With r2SCAN, we obtain for Ce2 Si6 Th1 [P6/mmm] an atomic volume of 20.2 Å^3/atom.
Calculations on LiLaZn2H8 [P-3] with r2SCAN yield an atomic volume of 10.9 Å^3/atom.
Calculations on Ag11 Sr1 Zn1 [C2/m] with r2SCAN yield an atomic volume of 19.0 Å^3/atom.
With r2SCAN+rVV10, we obtain for C8H4Cl2N2S2 [P-1] an atomic volume of 13.6 Å^3/atom.
With r2SCAN+rVV10, we obtain for B3N3Cl6 [R3] an atomic volume of 18.2 Å^3/atom.
Calculations on C15H13BrO5S [P-1] with r2SCAN+rVV10 yield an atomic volume of 10.1 Å^3/atom.
With r2SCAN, we obtain for Au3 Ga4 Ir1 Sr2 [P-4m2] an atomic volume of 20.5 Å^3/atom.
With r2SCAN+rVV10, we obtain for Cl8 Ge2 Mg1 Sn1 [P-1] an atomic volume of 26.4 Å^3/atom.
With r2SCAN, we obtain for Mn4 Pt15 Sn1 [P4/mmm] an atomic volume of 15.2 Å^3/atom.
With r2SCAN, we obtain for ZrPd8 [I4/mmm] an atomic volume of 15.4 Å^3/atom.
Calculations on TiPd2Au [Pmmn] with r2SCAN yield an atomic volume of 15.5 Å^3/atom.
With r2SCAN+U, we obtain for RaMnO2Br [Cmcm] an atomic volume of 23.6 Å^3/atom.
Calculations on Cs2 K1 O5 Pu1 [Immm] with r2SCAN yield an atomic volume of 20.8 Å^3/atom.
Calculations on As1 Se3 Y4 [I4/mmm] with r2SCAN yield an atomic volume of 24.1 Å^3/atom.
With r2SCAN+rVV10, we obtain for Ag2InBi2 [P21/m] an atomic volume of 24.9 Å^3/atom.
With r2SCAN, we obtain for Cu1 F6 Pb1 Tl2 [P-1] an atomic volume of 17.2 Å^3/atom.
With r2SCAN+rVV10, we obtain for InSn2I5 [I4/mcm] an atomic volume of 36.6 Å^3/atom.
Calculations on Ce3AlVS7 [P63] with r2SCAN yield an atomic volume of 22.4 Å^3/atom.
With r2SCAN, we obtain for Ba1 P2 Zn1 [I4/mmm] an atomic volume of 22.8 Å^3/atom.
With r2SCAN+rVV10, we obtain for Au1 Ba1 Sb1 Se3 [P2_1/m] an atomic volume of 27.5 Å^3/atom.
Measurements on Ba3Cu2O4Cl2 (Pmma) find a volume of 18.88 Å³/atom (diffraction). With r2SCAN+U, we obtain for Ba3Cu2O4Cl2 [Pmma] an atomic volume of 19.0 Å^3/atom.
Experiment gives Au2 In2 Sr1 (Pnma) a volume of 24.10 Å³/atom (273 K, diffraction). With r2SCAN, we obtain for Au2 In2 Sr1 [Pnma] an atomic volume of 24.8 Å^3/atom.
Calculations on ScAg3Au [Cm] with r2SCAN yield an atomic volume of 17.7 Å^3/atom.
With r2SCAN, we obtain for ordered La3In0.8Ga0.2 [P4/mmm] an atomic volume of 32.2 Å^3/atom.